Calculated properties

With PBE+D4, we obtain for Ga2PN (P-4m2) a volume of 15.5 Å³/atom.
Calculations on fcc titanium (biaxial ε∥ = +3%, (110) plane) with GFN1-xTB (tight binding) yield a volume of 18.9 Å³/atom. As measured, unstrained Ti (P63/mmc) has a volume of 17.66 Å³/atom (diffraction).
With r2SCAN, we obtain for Fe2PtPdNi4 (Pmmm) a net magnetization of 1.27 μB per atom.
With PBEsol, we obtain for tetragonal InNaO (P4/mmm) (biaxial ε∥ = +0.75%, (110) plane) a (110) out-of-plane strain of -0.460 %.